DFT (PBEsol) predicts that Cd2S3SeZn2 (space group P3m1) has a unit-cell parameter a of 3.975 Å, a lattice constant c of 13.27 Å, a mass per unit volume of 4.855 g/cm³, a mean distance to the closest neighbouring atom of 2.407 Å, a shortest Zn–X distance (X in the first shell) of 2.316 Å and a longest Zn–neighbour distance in the first coordination sphere of 2.397 Å.
LAK gives CaCu2Si2 (space group I4/mmm) a mean density of states in a window of roughly ±0.2 eV centred on EF of 0.295 states/eV per atom.
HSE06@PBE gives MgTe2Zn (space group P3m1) (-2.4% equibiaxial strain in (0001)) a calculated minimum direct energy gap of 2.354 eV.
PET-MAD-S 1.6 (machine-learned potential) predicts that BiCuOSe (space group P4/nmm) (-1.6% uniaxial deformation along [100]) has an E_strained − E_unstrained of 1.395 meV per atom and a tension-positive uniaxial stress of -1.586 GPa.
DFT (PBEsol) gives lithium indium telluride (space group R3m) (+1% equibiaxial strain in (0001)) an E_strained − E_unstrained of 1.022 meV per atom and an average of the two in-plane principal stresses (tension taken as positive) of 0.595 GPa.
DFT (PBEsol) predicts that O10Ta3V (space group Amm2) ((001) plane strained biaxially by +1.6%, remaining dimensions unchanged) (remark: doubtful) has a me* of 1.21 m_0.
DFT (PBE) predicts that NiAs-type chromium(II) selenide (space group P63/mmc) ([1-100]–[0001] shear strain: +3.6%) (remark: not the ground state) has a mean density of states in a window of roughly ±0.2 eV centred on EF of 0.584 states/eV per atom, a near-EF spin polarization of 37.15 %, a maximum atom-resolved spin moment of 3.558 μ_B, an E_strained − E_unstrained of 2.503 meV per atom and a shear stress of 1.138 GPa. When unstrained CrSe (P63/mmc) is measured, the ordered moment is 2.9 μB (powder, for Cr, in the basal plane, neutron diffraction).
GFN1-xTB (tight binding) gives a sheet of Nb2SnMoS8 (+3.2% uniaxial strain along a shortest lattice vector) a mean density of states in a window of roughly ±0.2 eV centred on EF of 0.586 states/eV per atom, an E_strained − E_unstrained of 5.061 meV per atom and a uniaxial membrane stress (negative in compression) of 1.644 N/m.